First-principles data

CoTi₂ (I4/mmm) by r²SCAN (remark: metallic, and in good metals electrons carry most of the heat) -> bulk over shear modulus 1.76, longitudinal sound speed 6.40 km/s, transverse sound speed 3.64 km/s, mean sound speed 4.05 km/s, Debye temperature 495 K, minimum lattice thermal conductivity 1.3 W/(m K); vs lab value: CoTi2 (Fd-3m): Debye temperature 392 K (calorimetric, low-temperature heat capacity)
Tl₂Pt (I4/mcm) by r²SCAN (remark: metallic, and in good metals electrons carry most of the heat) -> bulk over shear modulus 3.35, longitudinal sound speed 2.66 km/s, transverse sound speed 1.23 km/s, mean sound speed 1.38 km/s, Debye temperature 146 K, minimum lattice thermal conductivity 0.36 W/(m K)
LaYMgIn (F-43m) by r²SCAN (remark: metallic, and in good metals electrons carry most of the heat) -> bulk over shear modulus 1.73, longitudinal sound speed 4.06 km/s, transverse sound speed 2.32 km/s, mean sound speed 2.58 km/s, Debye temperature 250 K, minimum lattice thermal conductivity 0.51 W/(m K)
Sr₁₁C₂N₁₀ (P4₂/mnm) by r²SCAN -> bulk over shear modulus 2.55, longitudinal sound speed 4.72 km/s, transverse sound speed 2.40 km/s, mean sound speed 2.69 km/s, Debye temperature 295 K, minimum lattice thermal conductivity 0.72 W/(m K)
La₄Si₂O₇Se₃ (I4₁/amd) by r²SCAN -> bulk over shear modulus 2.24, longitudinal sound speed 5.42 km/s, transverse sound speed 2.87 km/s, mean sound speed 3.21 km/s, Debye temperature 368 K, minimum lattice thermal conductivity 0.92 W/(m K)
C₁₈H₁₆CdN₁₄O₂ (P1̄) by r2SCAN+rVV10 -> bulk over shear modulus 3.13, longitudinal sound speed 4.53 km/s, transverse sound speed 2.15 km/s, mean sound speed 2.41 km/s, Debye temperature 340 K, minimum lattice thermal conductivity 1.1 W/(m K)
NbSbSe₄ (C2/m) by r2SCAN+rVV10 (remark: metallic, and in good metals electrons carry most of the heat) -> bulk over shear modulus 1.45, longitudinal sound speed 3.36 km/s, transverse sound speed 2.01 km/s, mean sound speed 2.23 km/s, Debye temperature 226 K, minimum lattice thermal conductivity 0.48 W/(m K)
Ti₃InS₆ (R3̄) by r²SCAN (remark: metallic, and in good metals electrons carry most of the heat) -> bulk over shear modulus 1.53, longitudinal sound speed 4.21 km/s, transverse sound speed 2.49 km/s, mean sound speed 2.76 km/s, Debye temperature 288 K, minimum lattice thermal conductivity 0.63 W/(m K)